Computed values

When tetragonal Ru<sub>2</sub>Ir<sub>9</sub>Co intermetallic (#123) (ε<sub>biax</sub> = +2.4% in the (001) plane) is calculated with DFT-PBEsol, the theoretical band gap is 0.00 eV. We ran WC on hexagonal strontium niobium oxide (SrNbO<sub>3</sub>) (#186) (pressurized to 15 GPa) and found that its theoretical band gap is 0.00 eV. We ran vdW-DF2 on monoclinic Cu<sub>4</sub>Zn<sub>2</sub>SnGeSe<sub>8</sub> (#5) (pressurized to 1 GPa) and found that its theoretical band gap is 0.00 eV. We ran N12 on rhombohedral Ta<sub>6</sub>Pt<sub>7</sub> intermetallic (#166) and found that its theoretical band gap is 0.00 eV. When trigonal Fe<sub>7</sub>Ni<sub>2</sub> intermetallic (#164) (+3.6% biaxial strain parallel to (0001), zero out-of-plane strain) is calculated with DFT-HSE06, the theoretical band gap is 0.00 eV. When tetragonal hafnium chromium nitride (Hf<sub>4</sub>CrN<sub>4</sub>) (#87) (keeping the Hf<sub>4</sub>TiN<sub>4</sub> lattice) is calculated with DFT-HSE06, the theoretical band gap is 0.00 eV. We ran HSE12 on orthorhombic MnBAsO (#26) and found that its theoretical band gap is 0.00 eV. We ran rev-vdW-DF2 on trigonal Ga<sub>7</sub>AlTe<sub>2</sub>Se<sub>6</sub> (#156) ([1-100] axis strained uniaxially by -1%) and found that its theoretical band gap is 0.57 eV. We ran DFT-HSE06 on Nb5CoZn4 (P4/mmm) (on the lattice of Hf5CoZn4) and found that its theoretical band gap is 0.00 eV. We ran DD-r2SCANH on triclinic C<sub>10</sub>H<sub>10</sub>Br<sub>2</sub>CdN<sub>6</sub>O<sub>2</sub> (#2) and found that its theoretical band gap is 4.82 eV. We ran DFT-HSE06 on trigonal strontium yttrium sulfide (SrY<sub>2</sub>S<sub>3</sub>) (#164) (ordered P-3m1 structure with 17% unlike-atom pairs) and found that its theoretical band gap is 0.00 eV. When orthorhombic MgY<sub>5</sub>Mn<sub>3</sub>Ni<sub>3</sub> intermetallic (#44) is calculated with PBEsol+DMFT, the theoretical band gap is 0.00 eV. When tetragonal Co<sub>4</sub>Ga intermetallic (#87) (ε<sub>biax</sub> = -1.2% in the (001) plane) is calculated with PBEsol+DMFT, the theoretical band gap is 0.00 eV. When hexagonal rubidium yttrium thallium selenide (RbY<sub>2</sub>TlSe<sub>4</sub>) (#187) (ε<sub>biax</sub> = +2% in the (11-20) plane) is calculated with DFT-HSE06, the theoretical band gap is 2.55 eV. When ZrCu3S4 (P-43m) (-1% biaxial strain in the (001) plane) is calculated with DFT-r2SCAN, the theoretical band gap is 0.00 eV. When monoclinic GaAl<sub>3</sub>N<sub>3</sub>Sb (#8) is calculated with DFT-HSE06, the theoretical band gap is 0.00 eV. When Au4TeSe5 (I4/m) (on the lattice of Ag4TeSe5) is calculated with r2SCAN+D3(BJ), the theoretical band gap is 0.00 eV. We ran DFT-HSE06 on NiCu15 (P-6m2) and found that its theoretical band gap is 0.00 eV. We ran MS1 on LaHfSbO6 (P312) (+1% biaxial strain in the (11-20) plane) and found that its theoretical band gap is 3.85 eV. When Gd2S3-type Y<sub>2</sub>O<sub>3</sub> is calculated with HSE06@PBE, the theoretical band gap is 4.51 eV. Experimentally, Y2O3 (Ia-3) has a band gap of 5.6 eV (approximate value). When rhombohedral thallium uranium fluoride (TlUF<sub>6</sub>) (#148) is calculated with DFT-HSE06, the theoretical band gap is 4.35 eV. When rhombohedral strontium manganese bromide (Sr<sub>2</sub>MnBr<sub>6</sub>) (#148) is calculated with GW (G₀W₀@HSE06), the theoretical band gap is 5.78 eV. We ran AM05 on rhombohedral ScCuO<sub>2</sub> (+4.5% biaxial strain parallel to (0001), zero out-of-plane strain) and found that its theoretical band gap is 2.32 eV. Experiment gives unstrained ScCuO2 (3-layer polytype, R-3m) an optical gap of 3.88 eV (powder, UV-vis absorption spectra). When trigonal InGeTe<sub>3</sub> (#162) (ε<sub>biax</sub> = +0.5% in the (0001) plane) is calculated with DFT-HSE06, the theoretical band gap is 0.88 eV.